DFT results

Crystal, Symmetry, Case, Theory, Remark, Result, expt.
NiPd3Si8, Pm-3m, -, DFT-r2SCAN, -, bulk modulus 140 GPa, -
Ba2TlNbO6, I4/m, -, DFT-PBEsol, -, electron effective mass 0.34 m_e, -
θ-Al2O3, No. 12, uniaxial [010] strain of -1.5%, DFT-HSE06, -, calculated smallest direct gap 6.982 eV, unstrained Al2O3 (R-3c): band gap 9.0 eV
Sn5Ge2Si3, No. 160, pressurized to 3 GPa, DFT-r2SCAN, -, volume 26.6 Å³/atom, -
Pt2SnHfSe8, No. 10, uniaxial [100] strain of -2.4%, r2SCAN+D3(BJ), -, lattice constant a 6.232 Å; lattice constant b 3.778 Å; lattice constant c 11.95 Å; density 7.790 g/cm³; mean distance to the nearest neighbour 2.551 Å; shortest distance from Se to its first shell of neighbours 2.515 Å, -
pyrite-type MgF2, -, pressurized to 8 GPa, PET-OMat-S (machine-learned potential), -, mean lattice thermal conductivity at 300 K 11.76 W/(m K); mean lattice thermal conductivity at 300 K with a single isotope of each element 11.89 W/(m K), "MgF2 (P42/mnm) at ambient pressure: thermal conductivity 14.7 W/(m K) (polycrystal, hot-pressed)"
Al2Mn, No. 123, -, DFT (LDA), -, volume 15.0 Å³/atom, -
GaB, R3m, -, HISS, -, volume 12.0 Å³/atom, -
AgMgS2O6, No. 12, -, DFT-PBEsol, -, volume 13.2 Å³/atom, -
PtSrAs, No. 194, -, DFT-PBEsol, -, "resistivity times mean free path, ρλ (along c) 71.90 10⁻¹⁶ Ω m²", -
LuInGa2N4, I-4, -, r2SCAN+D3(BJ)-ATM, -, formation energy -0.77 eV/atom, -
BiInTe2, No. 160, -, DFT-r2SCAN, -, volume 35.5 Å³/atom, -
CsCd4P2As, P4/mmm, -, SG4, doubtful, electron effective mass 0.33 m_e, -
InBa2AsO6, No. 225, -, DFT-r2SCAN, doubtful, hole mass (harmonic mean over directions) 1.189 m_e, -
ZnSe, No. 160, -, DFT-r2SCAN, -, volume 22.7 Å³/atom, ZnSe (F-43m): volume 22.76 Å³/atom (diffraction)
La2Ga2TeSe3, Pm, -, DFT-PBEsol, doubtful: the gap is so narrow that the bands may be inverted, electron effective mass 0.44 m_e, -